DFT results

CuCa2O2Cl2 (#139) (under +3.6% shear between [110] and [001]) was studied in PBEsol, where its mean density of states in a window of roughly ±0.2 eV centred on EF equals 0.122 states/eV per atom, its strain energy Es equals 1.801 meV per atom and its shear stress equals 1.024 GPa.
CoTa2 (#140) ((001)-plane biaxial strain: -2%) was studied in PBE, where its volume per atom equals 15.2 Å^3/atom. In experiments on unstrained CoTa2 (I4/mcm), the volume is 15.49 Å³/atom (diffraction).
ordered CoNiSi0.5Ge0.5 (#156) was studied in SevenNet-l3i5 (machine-learned potential), where its lowest zone-center optical phonon frequency (negative if imaginary) equals 110.8 cm-1.
Within PBE, GaAl2P2As (#156) ((10-10)-plane biaxial strain: -3%) is found to have a volume per atom of 20.9 Å^3/atom.
zinc-blende CdTe was studied in PET-OMat-S+D3(BJ) (machine-learned potential), where its B0 equals 38 GPa. Measurements on it find a bulk modulus of 42 GPa (zincblende, powder, high-pressure XRD).
B20 MnSi (P213) (+1.6% uniaxial strain along [111]) was studied in LDA, where its unit-cell parameter a equals 4.449 Å, its calculated density equals 6.264 g cm⁻³, its mean nearest-neighbour (NN) spacing equals 2.250 Å, its shortest Mn–neighbor distance in the first coordination shell equals 2.243 Å, its d_max from Mn to its first coordination shell equals 2.760 Å and its mean transverse strain ε_trans equals -0.325 %. Experiment gives unstrained MnSi (cubic, P213) a = 4.557 Å and a density of 5.9 g/cm³.
Within PW91, Rh3MnB2C2 (#187) (remark: doubtful: it includes the strain energy of another functional's geometry) is found to have a formation energy from the elements of 0.10 eV atom⁻¹.
Ga2S2Se (#44) was studied in PBE, where its lowest zone-center optical phonon frequency (negative if imaginary) equals 43.60 cm-1.